Computed values

- SrGaAlTe4 (P4/nbm): HSE06 calculated least direct gap 1.56 eV, calculated band gap with spin-orbit coupling 1.33 eV, calculated least direct gap with spin-orbit coupling 1.33 eV
- manganese disulfide (MnS2) (P63mc, no. 186): HSE06 calculated least direct gap 0.94 eV
- V3OF11 (P21, no. 4): HSE06 calculated least direct gap 4.00 eV
- LiBH4·H2O (P21/c, no. 14): HSE06 calculated least direct gap 8.03 eV, calculated band gap with spin-orbit coupling 7.96 eV
- marcasite-type ruthenium diantimonide: HSE06 calculated least direct gap 0.90 eV, calculated band gap with spin-orbit coupling 0.52 eV, calculated least direct gap with spin-orbit coupling 0.91 eV [experiment: smallest direct gap 0.79 eV (orthorhombic marcasite-type, single crystal, along c, infrared reflectivity), band gap 0.29 eV (marcasite, single crystal, electrical resistivity)]
- K6U5O15(AsO4)2 (P21/c, no. 14): HSE06 calculated least direct gap 3.85 eV, calculated band gap with spin-orbit coupling 3.43 eV
- perovskite NdRhO3: HSE06 (remark: 4f levels left out) calculated least direct gap 2.27 eV
- MnIn3O6 (R-3): HSE06 calculated least direct gap 1.49 eV
- ordered Hf0.5Ti0.5O2 (I-4m2, no. 119): HSE06 calculated least direct gap 4.06 eV, calculated band gap with spin-orbit coupling 3.77 eV, calculated least direct gap with spin-orbit coupling 4.04 eV [experiment: Hf0.5Ti0.5O2 (orthorhombic, Pbcn): optical gap 3.42 eV (film, as deposited, indirect allowed transition, XPS Hf:Ti 0.48:0.52, optical absorption)]
- cesium neodymium tetraphosphate (CsNdP4O12) (P21, no. 4): HSE06 (remark: 4f levels left out) calculated least direct gap 7.21 eV
- LiB6C (Amm2): HSE06 calculated least direct gap 2.35 eV, calculated band gap with spin-orbit coupling 2.07 eV
- Dy-211 (BaDy2CuO5): r2SCAN+U (remark: 4f levels left out) calculated least direct gap 2.15 eV